DFT results

Compound; Symmetry; System; Functional; Remark; Cell volume per atom [A^3/atom]; measured
NbMn2Fe intermetallic; P4/mmm; -; PBEsol; -; 12; -
ε-Fe3Ge; -; -2.4% (0001) biaxial strain; MS2; -; 11; unstrained Fe3Ge (P63/mmc): volume = 12.21 Å³/atom (diffraction)
Ti3Te4 (titanium telluride); C2/m; at a pressure of 1.5 GPa; PET-OMat-S (machine-learned potential); -; 24; -
Y3Co2Si3 (yttrium cobalt silicide); C2/m; -; PBEsol; -; 18; -
TiInBr6 (titanium indium bromide); R-3; -; r²SCAN; -; 29; -
AuAg2Bi4; C2/m; -; HSE12s; -; 26; -
C38H40Cl6N6O2S2; P-1; at a pressure of 2 GPa; r2SCAN+D3(BJ); doubtful: the cell isn't fully relaxed; 9; C38H40Cl6N6O2S2 (P-1) at ambient pressure: volume = 11.05 Å³/atom (173 K, diffraction)
TlInBiH; P3m1; -; r2SCAN+rVV10; -; 26; -
Al2Cu intermetallic; I4/mmm; -; r²SCAN; -; 14; Al2Cu (I4/mcm): volume = 14.96 Å³/atom (diffraction)
CsUCuSe3 (cesium uranium copper selenide); Cmcm; +1.5% (100) biaxial strain; SevenNet-l3i5 (machine-learned potential); -; 31; unstrained CsUCuSe3 (Cmcm): volume = 29.22 Å³/atom (153 K, diffraction)
Ta2Ni; I4/mmm; -; revTPSS; -; 15; Ta2Ni (I4/mcm): volume = 15.69 Å³/atom (diffraction)
Co4Ni3Ga intermetallic; I4/mmm; -; PET-OMat-S (machine-learned potential); -; 11; -
β-oxygen; R-3m; at a pressure of 1 GPa; optB88-vdW; -; 13; -
Kr; P63/mmc; -; rVV10; -; 42; -
H4CuO2F2; C2/m; -; r2SCAN+rVV10; -; 8; -
ZnAl2SnN4; Pm; +2% biaxial strain in the (001) plane; r²SCAN; -; 12; -